Within OFR2, tetragonal ZrAgGe2 [P4/nmm] is found to have a volume per atom of 17.7 Å³ per atom.

Rb2CsIrCl6 [I4/m] was studied in SCAN0, where its volume per atom equals 32.0 Å³ per atom.

As measured, NiS (R3m) has a volume of 14.02 Å³/atom (diffraction). Within SCAN+rVV10, NiS [Fm-3m] is found to have a volume per atom of 12.9 Å³ per atom.

In the lab, Li3N (P6/mmm) shows a volume of 11.36 Å³/atom (diffraction). Within PET-OMat-S+D3(BJ) (machine-learned potential), β-Li3N [P63/mmc] is found to have a volume per atom of 7.9 Å³ per atom.

Within r2SCAN+rVV10, rhombohedral ScSnSbTe4 [R3m] (+1% uniaxial strain along [0001]) is found to have a volume per atom of 31.6 Å³ per atom.

orthorhombic Ca2La2Zn [Cmcm] was studied in r2SCAN+SOC, where its volume per atom equals 34.0 Å³ per atom.

Within HSE, trigonal Sn3Bi2Se6 [P-31m] is found to have a volume per atom of 29.7 Å³ per atom.

Within GGA-PBEsol, ScCuPb [F-43m] is found to have a volume per atom of 20.3 Å³ per atom.

Cs3Tl2InO6 [C2/m] was studied in GGA-PBEsol, where its volume per atom equals 17.5 Å³ per atom.

Within r2SCAN+rVV10, monoclinic HfTiRuPtSb2 [Cc] (+0.8% uniaxial strain along [010]) is found to have a volume per atom of 20.0 Å³ per atom.

tetragonal La4Sc [I4/m] was studied in r2SCAN+SOC, where its volume per atom equals 34.3 Å³ per atom.

NbS2F2 [P-1] (at 4 GPa) was studied in r2SCAN+D3(BJ), where its volume per atom equals 15.2 Å³ per atom.